DFT results

Compound & Space group & System & Functional & Remark & Result & expt. \\
\hline
HfSSe & - & sheet & DFT-PBEsol & - & harmonic average of the effective mass of holes over crystal directions 0.192 m0 & - \\
AlPO4 & P21 & -3% biaxial strain in the (010) plane & MACE-MPA-0 (machine-learned potential) & - & volume per atom 15.5 A^3/atom & unstrained AlPO4 (P3121): volume 12.86 Å³/atom (diffraction) \\
Al3B5N8 & P3m1 & at 1 GPa & DFT-r2SCAN & - & density of states within about 0.4 eV of the Fermi energy 0.164 states/eV per atom & - \\
AgCuAl6 & P-6m2 & under an applied pressure of 2.5 GPa & DFT-PBE & - & density of states within about 0.2 eV of the Fermi energy 0.412 states/eV per atom & - \\
Ge3Si3N8 & Imm2 & +1% biaxial strain in the (001) plane & DFT (LDA) & - & theoretical lowest direct band-gap energy E_dir 1.953 eV & - \\
ordered Cd0.5Mg0.5S0.5Te0.5 & R3m & ε_biax = +1% in the (10-10) plane & DFT-PBE & doubtful & static k value 9.9 & - \\
Y2Sc3N5 & C2/m & - & PET-MAD-S 1.6 (machine-learned potential) & - & ΔHf -2.08 eV/atom & - \\
La3ScO6 & R3 & - & SevenNet-l3i5 (machine-learned potential) & - & volume per atom 16.0 A^3/atom & - \\
B3 aluminum antimonide & - & - & DFT-r2SCAN & - & bulk modulus B0 56 GPa & bulk modulus 57.3 GPa (4-coordinated) \\
B2 TiRu & Pm-3m & +2.4% [110] uniaxial strain, lateral dimensions fixed & DFT-r2SCAN & - & theoretical bandgap 0.00 eV & unstrained TiRu (B2, Pm-3m): band gap 0 eV (a metal, no gap) \\
ZrGeO4 & Pmn21 & - & rigid-ion Morse (force field) & without LO-TO splitting & highest-frequency Γ mode without LO–TO splitting 958 cm-1 & ZrGeO4 (I41/a): highest zone-centre phonon 802 cm⁻¹ (powder, Raman spectroscopy) \\
V2NbN3 & P-6 & +0.75% biaxial strain in the (0001) plane & DFT-PBEsol & - & density of states within about 0.2 eV of the Fermi energy 0.274 states/eV per atom; strain energy Es 2.236 meV atom⁻¹; average in-plane stress (tensile positive) 5.102 GPa & - \\